r2SCAN run on Ti₅Si₃ (I4/mcm, No. 140) finished: bulk elastic modulus = 150 GPa [measured: Ti5Si3 (P63/mcm): bulk modulus = 140 GPa (single crystal, Hill average of elastic constants measured by resonance)]
r2SCAN run on CdIn₂GeAs₄ (I4̄2m, No. 121) finished: ρ = 5.52 g/cm3, energy relative to competing phases = 6 meV atom⁻¹, E_coh = 2.92 eV atom⁻¹
r2SCAN run on Ba₂Bi₂OSe₄ (C2/m, No. 12) finished: enthalpy of formation = -1.49 eV atom⁻¹
r2SCAN run on BaFeTe₃ (P1, No. 1) finished: cell volume per atom = 34.3 A^3/atom